Compound; Symmetry; Case; Method; Remark; Result; measured
antimonselite (diantimony triselenide); -; two-dimensional crystal, thickness 1 layer; HSE06@PBE; -; ionization potential 5.6 eV; Sb2Se3 (orthorhombic, Pbnm setting, Pnma): ionisation energy 5.13 eV ((100) face, XPS valence band edge and secondary electron cut-off)
CdHgS₃Zn; Cm; -; HSEsol; -; "theoretical largest Eg near the Fermi energy 1.593 eV; theoretical occupied-unoccupied gap 1.593 eV"; -
Cl₄MgNa₂(100); Pbam; d_slab = 6.9 Å; HSE06@PBE; -; EA 2.7 eV; -
HfPtS₄; P2/m; two-dimensional crystal, thickness 1 layer; r2SCAN+D3(BJ); doubtful: the cell's symmetry or starting geometry may have kept it from a lower structure; "mean nearest-neighbor separation 2.438 Å; vertical height h between the lowest and highest atoms 2.923 Å"; -
ordered Hf₁.₅Ti₁.₅N₂O₃; Amm2; -; DFT-LDA; -; "theoretical largest Eg near the Fermi energy 1.894 eV; theoretical occupied-unoccupied gap 1.894 eV"; -
AsIn₃P₂(112̄0); P3m1; d_slab = 6.2 Å; DFT-LDA; -; theoretical minimum direct band gap 0.744 eV; -
HfO₈Si₂Sn; Immm; -; r²SCAN; doubtful: it includes the strain energy of another functional's geometry; ΔEf -2.7 eV/atom; -
GaN₃Sc₂(010); Immm; d_slab = 4.5 Å; GGA-PBE; -; surface energy per unit area 0.8 J m-2; -